Simulation summary

* hexagonal NaCuS (space group P6₃/mmc): GGA-PBEsol mean atomic volume 17.6 Å3/atom
* C10H6P4O4 (space group Fmmm): r2SCAN+D3(BJ) m_e* 0.18 m₀
* Ca3W2N6 (space group I4/mmm): PET-OMat-S (machine-learned potential) lowest ω_opt(Γ) (< 0 if imaginary) -100.4 1/cm
* Sc4Te3Se (space group Pm-3m), Imma order with 50% unlike pairs: MS-B86bl (remark: doubtful: it includes the strain energy of another functional's geometry) energy relative to the ordered Cmmm structure 47.43 meV atom⁻¹
* orthorhombic RbGeCl₃ (space group Cmcm): r²SCAN formation energy from the elements -1.42 eV per atom
* tetragonal ZrS (space group P4/nmm), -1.5% (110) biaxial strain: vdW-DF3-opt2 mean atomic volume 17.2 Å3/atom [measured: unstrained ZrS (P4/nmm): volume = 19.88 Å³/atom (diffraction)]
* rhombohedral Co₃Pt₂Al₃ (space group R3̄m), using the Co₃Pt₂Ni₃ cell parameters: GGA-PBEsol electronic density of states near the Fermi level (within about 0.2 eV) 0.855 states/eV per atom, spin polarization near the Fermi level -54.26 %, maximum atom-resolved spin moment 1.446 μ_B
* PbBi2HfO6 (space group R3): MACE-MPA-0+D3(BJ) (machine-learned potential) formation energy from the elements -2.04 eV per atom
* tetragonal CoPtPd₂ (space group I4̄m2): EAM (force field) C44 99.20 GPa, Poisson's ratio (Voigt–Reuss–Hill average) 0.373, longitudinal sound velocity v_l (polycrystalline) 4.938 km/s, polycrystalline shear wave velocity 2.223 km/s, elastic-constant Debye temperature T_D 310.9 K
* orthorhombic Sr₂Nb₂O₇ (space group Cmc2₁), -4.5% (001) biaxial strain: r²SCAN calculated E_g^dir 3.804 eV [measured: unstrained Sr2Nb2O7 (layered perovskite, Cmc21): band gap = 3.9 eV]
* cubic MoFe₄Au (space group F4̄3m), +2% (001) biaxial strain: TM (remark: doubtful) magnetic moment 1.11 Bohr magnetons per atom
* cubic Na₃TeF (space group Pm3̄m), +1.5% (001) biaxial strain: DSH calculated E_g^dir 4.004 eV